DFT (PBEsol) run on monoclinic Sr2ZrTiO6 (C2/m, No. 12), Ba dopant on a Sr site (BaSr), 1 in 6 finished: substitutional energy = 0.13 eV
r2SCAN meta-GGA run on Hf5W (Cmmm) finished: heat of formation = 0.09 eV/atom
DFT (PBEsol) run on monoclinic MgY2HfO6 (P21/c, No. 14), neutral Mg vacancy (VMg), 40-atom cell, from the pure elements finished: defect formation energy = 9.21 eV
HISS run on rhombohedral Ba2LaRuO6 (R-3, No. 148) (remark: not the ground state) finished: calculated largest eigenvalue gap in the neighborhood of the Fermi level = 3.266 eV, calculated E_gap (HOMO-LUMO) = 3.266 eV, highest spin moment of any atom = 2.014 μ_B; vs lab value: Ba2LaRuO6 (P-1): ordered moment = 1.96 μB (powder, for Ru, neutron diffraction)
DFT (PBEsol) run on orthorhombic TiVO4 (Imm2, No. 44), (010) surface, 7.5 Å film finished: highest spin moment of any atom = 0.822 μ_B
PET-OMat-S (machine-learned potential) run on Pd2AuGa2 (P4/mbm), (100) surface, 10.7 Å film finished: surface energy γ = 1.02 J m-2
HSEsol run on rhombohedral NiCu8Ga6 (R-3, No. 148), (10-11) surface, 11.0 Å film finished: average DOS within approximately ±0.2 eV of the Fermi level = 0.265 states/eV per atom
rSCAN run on monoclinic Hg2MgBe2Se3Te2 (Cm, No. 8) finished: heat of formation = -0.55 eV/atom
HSE06 hybrid DFT run on orthorhombic ZnGeN2 (Pna21), V substituting for Ge, 1 in 8 finished: calculated E_gap (HOMO-LUMO) = 2.516 eV, total spin magnetic moment of the cell = 1 μ_B, highest spin moment of any atom = 0.977 μ_B
WC run on SnGe4SiN8 (F-43m), neutral N vacancy (next to 3 Ge and 1 Si), 28-atom cell finished: calculated E_gap (HOMO-LUMO) = 0.000 eV
r2SCAN+D3(BJ)-ATM run on orthorhombic SrCuO2, (100) surface, 8.9 Å film finished: WF = 2.83 eV
DFT (PBEsol) run on monoclinic ordered PbSe0.5Te0.5 (C2/m, No. 12), neutral Se vacancy (VSe) (site 2 of 2), 36-atom cell, from the pure elements finished: defect formation energy = 2.30 eV